DD-RSH-CAM gives the tungsten interstitial in diamond-cubic Ge (Fd$\bar{3}$m) a transition level above valence band (+2/+1) of 0.03 eV, a transition level below conduction band (+2/+1) of 0.66 eV, a transition level above valence band (+1/0) of 0.46 eV and a transition level below conduction band (+1/0) of 0.23 eV.
r²SCAN gives orthorhombic Ni3 Pt1 Si4 (Pmm2) a field gradient Vzz (Pt) of -15.9 ×10²¹ V/m² and a field gradient's asymmetry (Pt) of 0.03.
r2SCAN+rVV10 gives antimony-121 Mössbauer spectra of tetragonal La2 Sb2 Sr1 (P4/mbm) a quadrupole coupling (Sb) of 0.64 mm/s, a field gradient Vzz (Sb) of -1.47 ×10²¹ V/m² and a field gradient's asymmetry (Sb) of 0.51.
r²SCAN predicts that 4H hexagonal perovskite BaCrO$_3$ has a spin wave stiffness of 85 meV Å² and an exchange stiffness of 1.1 pJ/m.
r2SCAN+SOC predicts that orthorhombic Ni1 Pd1 Rh1 Ti1 (Pmmm) has an orbital moments (spins along c, Rh) of 0.017 μB and an orbital moments (spins along c, Pd) of 0.010 μB.
r²SCAN gives gold-197 Mössbauer spectra of tetragonal Au1 Pd4 Sc5 (P4/mmm) a quadrupole splitting (Au) of -0.14 mm/s, a field gradient Vzz (Au) of -1.31 ×10²¹ V/m² and a field gradient's asymmetry (Au) of 0.00.
r²SCAN gives Y2AuSi (P21/m) a field gradient Vzz (Au) of 19.2 ×10²¹ V/m², a field gradient's asymmetry (Au) of 0.64, a quadrupole coupling size (Au) of 254 MHz and a highest NQR line (Au) of 135 MHz.
r²SCAN gives orthorhombic Cu3 O6 V1 (Cmc2$_1$) (evaluated at temperature T = 300 K) a lattice thermal conductivity (a) of 2.1 W/(m K), a lattice thermal conductivity (b) of 1.0 W/(m K) and a lattice thermal conductivity (c) of 3.6 W/(m K).
r²SCAN predicts that tetragonal Fe2 Ga1 Pt9 (P4/mmm) has a field gradient Vzz (Fe) of -0.54 ×10²¹ V/m².
r²SCAN gives trigonal Au1 Ce1 H1 Si1 (P$\bar{3}$m1) a field gradient Vzz (Au) of 32.7 ×10²¹ V/m², a field gradient's asymmetry (Au) of 0.01, a quadrupole coupling size (Au) of 432 MHz and a highest NQR line (Au) of 216 MHz.
r2SCAN+rVV10 with dielectric-dependent hybrid r2SCAN band edges gives the GaP (100) (F$\bar{4}$3m)/InGaP$_2$ (001) (P$\bar{4}$m2) [zincblende (100)] heterojunction, coincidence cell 3 (remark: not checked against measurements) a valence offset (film less substrate) of -0.14 eV.
r²SCAN predicts that tetragonal Ag1 Au9 Mn2 (P4/mmm) has a field gradient's asymmetry (Mn) of 0.42.
r2SCAN+U gives monoclinic Co1 O8 P2 Pb1 (C2/m) a field gradient Vzz (P) of -3.14 ×10²¹ V/m² and a field gradient's asymmetry (P) of 0.01.
r2SCAN+U gives monoclinic Mo3 O14 P2 Sr1 (P2$_1$/m) (evaluated at temperature T = 600 K) a frequency below which heat is carried in 100 nm grains (50%) of 65 cm-1 and a frequency below which heat is carried in 100 nm grains (90%) of 534 cm-1.
r²SCAN gives hexagonal Ca2 In3 Ir1 (P6$_3$/mmc) a field gradient Vzz (Ir) of -3.94 ×10²¹ V/m² and a field gradient's asymmetry (Ir) of 0.00.
r²SCAN predicts that orthorhombic Au2 Mn1 Pd3 (Cmmm) has a width of hyperbolic range of 0.00 eV.
r²SCAN predicts that monoclinic Cs3 O6 Os1 Rb2 (C2/m) has a quadrupole coupling size (Os) of 358 MHz and a highest NQR line (Os) of 181 MHz.
r2SCAN with HSE06 band edges predicts that tungsten incorporated on the tantalum sublattice in monoclinic La1 Mg1 O6 Sr1 Ta1 (Pc) has a transition level above valence band (+1/0) of 4.16 eV, a transition level below conduction band (+1/0) of 1.64 eV, a transition level above valence band (0/-1) of 4.64 eV, a transition level below conduction band (0/-1) of 1.16 eV, a transition level above valence band (-1/-2) of 5.07 eV and a transition level below conduction band (-1/-2) of 0.73 eV.
Experimentally, SbI3 (R-3) has a volume of 42.20 Å³/atom (diffraction). revTPSS gives rhombohedral SbI$_3$ (R$\bar{3}$) (remark: it relaxed far from the starting structure) a volume of 54.0 Å³/atom.
r²SCAN predicts that iridium-193 Mössbauer spectra of monoclinic Ir1 Sc1 Y1 (C2/m) has a quadrupole splitting (Ir) of 1.54 mm/s, a field gradient Vzz (Ir) of 9.52 ×10²¹ V/m² and a field gradient's asymmetry (Ir) of 0.56.
r2SCAN+U predicts that trigonal Co1 Ir1 O6 Pd1 (P$\bar{3}$1c) has a field gradient Vzz (Ir) of 7.30 ×10²¹ V/m² and a field gradient's asymmetry (Ir) of 0.00.
r²SCAN gives tetragonal Al1 Fe1 Sc2 (P4/mmm) a bulk modulus of 76 GPa.
r²SCAN gives CrON (C2/m) a distance to the next valence band of its spin of 0.76 eV.
GW (G₀W₀@r2SCAN) gives monoclinic Hf1 La2 O5 (C2/c) a calculated band gap of 5.25 eV.
r2SCAN with HSE06 band edges gives F on O's site in Ba2Nb2O7 (Cmc21) (site 4a at 0 0.3 0.21) (remark: further charges may be stable) a relaxation energy (hole capture at charge 0) of 0.64 eV and an emission width at 300 K (hole capture at charge 0) of 0.57 eV.
r²SCAN gives orthorhombic Ag1 O6 P2 (Cmcm) (evaluated at temperature T = 300 K) a median speed (heat carriers along the best direction) of 3.3 km/s and a median lifetime (heat carriers along the best direction) of 1.3 ps.
r²SCAN predicts that the 193Ir Mössbauer spectrum of Ti3IrGa2 (C2/c) has a quadrupole splitting (Ir) of -0.78 mm/s, a field gradient Vzz (Ir) of -4.96 ×10²¹ V/m² and a field gradient's asymmetry (Ir) of 0.34.
r2SCAN+SOC predicts that orthorhombic Fe4 Ga3 V1 (Fmmm) has an orbital moments (spins along b, Fe) of 0.058 μB.
r²SCAN gives gold-197 Mössbauer spectra of rhombohedral Au2 Ba1 Ga2 Mg2 (R$\bar{3}$m) a quadrupole splitting (Au) of 1.84 mm/s, a field gradient Vzz (Au) of 17.4 ×10²¹ V/m² and a field gradient's asymmetry (Au) of 0.00.
r2SCAN+rVV10 with HSE06 band edges gives the Bi$_2$Se$_3$O$_{10}$ (11$\bar{1}$) (C2/c)/TiO$_2$ (100) (P4$_2$/mnm) heterojunction (remark: this method missed its lab check) a conduction offset (film less substrate) of 1.40 eV.
r²SCAN predicts that monoclinic Mg4 Pt1 Rh1 (C2/m) has a field gradient Vzz (Rh) of 0.40 ×10²¹ V/m², a field gradient's asymmetry (Rh) of 0.74, a field gradient Vzz (Pt) of -10.2 ×10²¹ V/m² and a field gradient's asymmetry (Pt) of 0.33.
r²SCAN predicts that monoclinic Ce2 Li3 Se6 U1 (C2/m) has an electrons per atom (filled shells, Ce 5d) of 1.8, an electrons per atom (filled shells, Ce 4f) of 1.2, a band centre from the valence band top (filled shells, Ce 4f) of -0.48 eV, an electrons per atom (filled shells, U 6d) of 2.0, an electrons per atom (filled shells, U 5f) of 3.1 and a band centre from the valence band top (filled shells, U 5f) of -0.30 eV.